First-principles data

compound & space group & case & theory & remark & result & experimental value \\
\hline
WMo$_{2}$ & P$\bar{3}$m1 & chromium substituting for tungsten, 11.1% Cr substitution & LAK & - & DOS within ~0.4 eV of E$_{F}$ 0.543 states/eV per atom & - \\
Ga$_{4}$C & R$\bar{3}$m & neutral lithium interstitial, in the gallium-rich limit, using a cell of 30 atoms & GGA-PBE & - & defect formation energy -0.96 eV & - \\
Ni$_{2}$SbTe$_{2}$ & P6$_{3}$/mmc & two-dimensional (2D) nanosheet, 2 layers thick & rev-vdW-DF2 & - & DOS within ~0.2 eV of E$_{F}$ 0.524 states/eV per atom & - \\
Ti$_{2}$VC$_{3}$ & Immm & (001) face, slab thickness = 18.0 Å & GGA-PBEsol & - & calculated E$_{g}$ 0.00 eV & - \\
WMoO6 & Pmn21 & - & r²SCAN+rVV10 & - & hole effective mass (harmonic mean over directions) 1.749 m_e & - \\
Si$_{6}$Sn$_{3}$Ge$_{2}$C & P3 & - & GGA-PBEsol & - & crystal density 4.410 g/cc; nearest-neighbor distance averaged over all atoms 2.249 Å; a-axis length 6.763 Å; cell parameter along the c axis 6.483 Å; average distance between Ge and its 4 nearest neighbours 2.473 Å; average distance between C and its 4 nearest neighbours 2.014 Å & - \\
face-centered cubic Ti & - & (001) face, slab thickness = 18.3 Å & GGA-PBE & - & workfunction 3.78 eV & Ti (P63/mmc): work function 4.1 eV (approximate value, photoelectric threshold) \\
Ge$_{5}$Sn & P2/m & neutral germanium vacancy (site 1 of 5), in the germanium-rich limit, using a cell of 24 atoms & MACE-MPA-0 (machine-learned potential) & - & defect formation energy 1.19 eV & - \\
MgPtO$_{2}$ & R$\bar{3}$m & (11$\bar{2}$0) face, slab thickness = 7.4 Å & WC & - & workfunction 4.29 eV & - \\
TiSnSe$_{4}$ & P2/m & two-dimensional (2D) nanosheet, 4 layers thick & PBE+D3(BJ) & - & nearest-neighbor distance averaged over all atoms 2.593 Å; geometric thickness (center to center of the outermost atoms) 21.01 Å; mean interlayer spacing ⟨d⟩ 5.945 Å & - \\
K$_{2}$WO$_{4}$ & P$\bar{1}$ & tantalum substituting for tungsten, 1 in every 4 substituted & revTPSS & - & net spin magnetic moment per cell 1 μB; largest atomic spin magnetic moment 0.474 μB & - \\
Hf$_{4}$AgZnAl$_{6}$ & C2/m & - & GGA-PBEsol & - & E$_{f}$ -0.42 eV atom⁻¹ & - \\
InGa2Al2As5 & Imm2 & neutral Ga vacancy (site 2 of 2), 30-atom cell & LDA & - & average nearest-neighbor outward relaxation at the defect site -0.251 Å; maximum host-atom displacement 0.284 Å & - \\
zinc blende HgSe & F$\bar{4}$3m & (110) face, slab thickness = 6.5 Å & GGA-PBEsol & - & surface energy per unit area 0.23 J m⁻² & - \\
rhombohedral Sb2Te3 & R-3m & sheet, 2 layers & r²SCAN+D3(BJ) & doubtful & hole effective mass (harmonic mean over directions) 4.728 m_e & - \\
PbCdSSe & P3m1 & - & GGA-PBE & - & mean atomic volume 25.6 Å3/atom & - \\
Ba$_{2}$CaF$_{6}$ & P$\bar{3}$m1 & (11$\bar{2}$0) face, slab thickness = 8.5 Å & WC & - & E$_{vac}$ − E$_{VBM}$ 6.16 eV & - \\
MgCdZn$_{2}$SeS$_{3}$ & Cm & - & GGA-PBEsol & - & average distance between Se and its 4 nearest neighbours 2.491 Å; average distance between S and its 4 nearest neighbours 2.415 Å & - \\
HfZrBr2Cl6 & P1 & - & PBE+D3(BJ) & - & mean atomic volume 28.8 Å3/atom & - \\
ZnS & R3m & P substituting for S, under -1% of biaxial strain in the (111) plane, 1 in 16 & PBE+D3(BJ) & doubtful: it includes the strain energy of another functional's geometry & substitution energy E$_{sub}$ 2.56 eV & - \\
ScRuP & P$\bar{6}$2m & neutral phosphorus-on-ruthenium antisite, periodic cell with 27 atoms & LDA & - & DOS within ~0.4 eV of E$_{F}$ 0.388 states/eV per atom & - \\
In$_{2}$AlP$_{2}$As & Imm2 & (100) face, slab thickness = 6.2 Å & HSE06@PBE & - & E$_{vac}$ − E$_{VBM}$ 5.76 eV & - \\
akimotoite (MgSiO$_{3}$) & R$\bar{3}$ & (11$\bar{2}$0) face, slab thickness = 9.4 Å & LDA & - & nearest-neighbor distance averaged over all atoms 1.767 Å; height difference between the highest and lowest nuclei in the film 8.997 Å; shortest nearest-neighbor distance 1.609 Å & - \\
Mo$_{2}$S$_{3}$Se & P2/m & two-dimensional (2D) nanosheet, 1-layer slab & LDA & doubtful & hole effective mass (harmonic mean over directions) 0.598 m_e & - \\
Hf$_{2}$VTiSi$_{4}$ & Pm & tungsten substituting for vanadium, 1 in every 4 substituted & r²SCAN & - & DOS within ~0.4 eV of E$_{F}$ 0.434 states/eV per atom & - \\
Zr4CN3 & Pm-3m & - & GGA-PBEsol & - & a-axis length 4.580 Å & - \\
Zn$_{6}$SeTe$_{5}$ & P3m1 & neutral tellurium vacancy (site 4 of 5), 36 atoms per supercell, pure elements as reference & PET-OMat-S+D3(BJ) (machine-learned potential) & - & defect formation energy 3.09 eV & - \\
InAl$_{5}$N$_{6}$ & Cm & magnesium substituting for aluminum (site 5 of 5), 1 in every 15 substituted & GGA-PBE & - & substitution energy E$_{sub}$ 2.83 eV & - \\
tetragonal PtS & - & - & GGA-PBE & - & calculated minimum direct band gap 0.362 eV & band gap 0.64 eV (thermal gap) \\
K$_{2}$AgBi & Cmcm & - & GGA-PBE & - & mean atomic volume 37.1 Å3/atom & K2AgBi (C2221): volume 35.01 Å³/atom (diffraction) \\
Si$_{3}$CGe$_{2}$ & Cm & nitrogen substituting for carbon (site 1 of 2), 1 in every 6 substituted & rev-vdW-DF2 & - & DOS within ~0.4 eV of E$_{F}$ 0.123 states/eV per atom & - \\
Fe3N & P6322 & neutral N interstitial, 24-atom cell, Fe-rich & MACE-MPA-0 (machine-learned potential) & - & defect formation energy 0.30 eV & - \\